Simulation summary

We ran LDA on InAl4Sb2As3 [I-4m2] and found that its formation energy is -0.29 eV/atom.

We ran PBEsol on Ga8As3Sb5 [P3m1] (+2.25% shear strain between [11-20] and [1-100]) and found that its energy relative to the unstrained cell is 1.442 meV/atom and its shear stress is 0.783 GPa.

When W2RuCo2Si4 [P3m1, #156] is calculated with PBEsol, the bulk modulus is 216 GPa.

We ran HSE12s on TiNbRu2Co2 [Imm2, #44] and found that its density of states within about 0.2 eV of the Fermi level is 0.669 states/eV per atom.

We ran PBEsol on Fe3Cu [Cmcm, #63] and found that its elastic Debye temperature is 356.7 K.

When SrB2PbO6 [R-3] (+3% biaxial strain in the (0001) plane) is calculated with PBEsol, the energy relative to the unstrained cell is 12.32 meV/atom and the mean in-plane stress, positive in tension is 5.360 GPa.

Measurements on Al2Cu (I4/mcm) find a volume of 14.96 Å³/atom (diffraction). We ran PET-OMAD-S (machine-learned potential) on θ-Al2Cu and found that its volume is 14.5 Å³/atom.

When Cu2ZnSiSSe3 [P1, #1] is calculated with evGW0@r²SCAN, the computed band gap is 1.88 eV.